DFT results

When Rh4NiPtAl6 (C2/m, No. 12) is calculated with HSE06, the density of states within about 0.4 eV of the Fermi level is 0.217 states/eV per atom, the shear modulus (Hill average) is 96.61 GPa, the Young's modulus (Hill average) is 250.4 GPa, the Poisson's ratio (Hill average) is 0.296, the longitudinal speed of sound in a polycrystal is 6.192 km/s and the transverse speed of sound in a polycrystal is 3.332 km/s. When Cr3B4 (Immm, No. 71) (uniaxially strained by -1.6% along [001]) is calculated with PBEsol, the volume is 8 Å³ per atom. When unstrained Cr3B4 (Immm) is measured, the volume is 8.20 Å³/atom (diffraction).